Computed values

ordered MoTe₀.₅S₃.₅ (P1), (010)-oriented surface | r2SCAN+rVV10 | surface formation energy: 0.12 J/m²
GdSc3O6 (Pc) | r2SCAN | magnetic moment: 0.00 μB/atom
Cu₂InNi (P4mm) | r2SCAN | formation energy per atom: 0.02 eV per atom
CaCr₃Cs₄I₁₂ (Im3̄) | r2SCAN+rVV10 | magnetic moment: 0.60 μB/atom
Cu₁₈O₁₅Zn₂ (I4₁/a) | HSE06 | calculated VBM–CBM gap: 2.49 eV
Ge₆Rh₇Y₄ (I4/mmm) | r2SCAN | ρ: 8.29 g/cc | E_hull (compound itself excluded from the hull): 66 meV/atom | cohesive energy Ec: 5.51 eV per atom | DOS at the Fermi level: 0.39 per eV per atom
P₂Pt₃Sc₃Si (P6̄2m) | r2SCAN | magnetic moment: 0.00 μB/atom
LaP₂V (Cmm2) | r2SCAN+rVV10 | ρ: 5.07 g/cc | E_hull (compound itself excluded from the hull): 62 meV/atom | cohesive energy Ec: 5.38 eV per atom | DOS at the Fermi level: 0.16 per eV per atom
tungsten carbide (I4₁md) | r2SCAN | ρ: 15.62 g/cc | cohesive energy Ec: 7.95 eV per atom | DOS at the Fermi level: 0.033 per eV per atom; vs observed: WC (hexagonal, P-6m2): cohesive energy = 8.31 eV per atom (atomization energy from thermochemical data at 298 K); WC (simple hexagonal, P-6m2): density = 15.7 g/cm³
CoNi (R3̄m) | r2SCAN | bulk modulus K: 215 GPa
LiTcO4 (F-43m) | r2SCAN | ρ: 1.88 g/cc | E_hull (compound itself excluded from the hull): 27 meV/atom | cohesive energy Ec: 4.97 eV per atom
Mn₃NbOs (P2₁) | r2SCAN | atomic volume: 16.1 A^3/atom
CoFe₈P (P6₃/mmc) | r2SCAN | atomic volume: 11.6 A^3/atom
ordered Ba₀.₅Ca₀.₅SnSb₂ (Pm) | r2SCAN | atomic volume: 33.9 A^3/atom
InIrO (R3̄) | r2SCAN | atomic volume: 15.0 A^3/atom
Al₈Fe₃Pd₄ (Pm3̄m) | r2SCAN | calculated VBM–CBM gap: 0.00 eV
WAl2As4 (P1) | r2SCAN+rVV10 | atomic volume: 20.2 A^3/atom
MnNiO₆Ti₂ (R3) | HSE06 fit to orders, Monte Carlo | Curie temperature TC from exchange parameters fitted to HSE06 energies of magnetic configurations: 49 K
Bi₂HfO₆Pd (R3̄m) | r2SCAN+rVV10 | formation energy per atom: -1.71 eV per atom
HoGaBr6 (R-3m) | r2SCAN+rVV10 (remark: 4f levels left out) | calculated smallest valence-to-conduction band separation at the same k-point: 2.99 eV
Fe₃Ge (Pmmn) | r2SCAN | highest magnetic moment on any atom: 2.72 μ_B | volume magnetization μ0M: 1.85 T | absolute value of the spin polarization at EF: 24 % | magnetic energy difference ΔE = E_other − EFM (lowest-energy other order): 30.9 meV per magnetic atom; vs observed: Fe3Ge (Ni3Sn type, P63/mmc): saturation moment per atom = 1.43 μB; Fe3Ge (Pm-3m): ordered moment = 2.2 μB (for Fe, magnetization and Mossbauer spectroscopy)
lithium aluminate (I4̄2d), (111)-oriented surface | r2SCAN | surface formation energy: 1.69 J/m²
ordered AgIn₀.₅Al₀.₅Te₂ (I4̄) | r2SCAN+rVV10 | atomic volume: 31.8 A^3/atom
CuFFeH₂O₃ (P2₁/m) | r2SCAN+U+rVV10 | highest magnetic moment on any atom: 3.75 μ_B | volume magnetization μ0M: 0.00 T | magnetic energy difference ΔE = E_other − EFM (lowest-energy other order): -74 meV per magnetic atom
BiPtSbY₂ (P6̄m2) | r2SCAN+D4 | atomic volume: 26.7 A^3/atom
CMn₇ (P4/mmm) | r2SCAN | ρ: 6.14 g/cc | E_hull (compound itself excluded from the hull): 29 meV/atom | cohesive energy Ec: 3.80 eV per atom | DOS at the Fermi level: 0.54 per eV per atom
B₈Be₂N₂Sc₂Ti₃ (P3̄m1) | PBEsol | atomic volume: 8.5 A^3/atom
AlBaNiSi₂ (R3̄m) | r2SCAN | atomic volume: 20.6 A^3/atom
Co3Ni6Pd2H5 (P-3m1) | r2SCAN (remark: the magnetic order is undecided) | highest magnetic moment on any atom: 2.13 μ_B | volume magnetization μ0M: 0.64 T | absolute value of the spin polarization at EF: 57 % | magnetic energy difference ΔE = E_other − EFM (lowest-energy other order): 1 meV per magnetic atom
GaO₈SbTi₂ (P2₁/c) | r2SCANh | magnetic moment: 0.00 μB/atom
CuGa2VN4 (Pm) | r2SCAN | atomic volume: 11.9 A^3/atom
BrF₄KRb₂TeZr (I4mm) | HSE06 | calculated VBM–CBM gap: 4.02 eV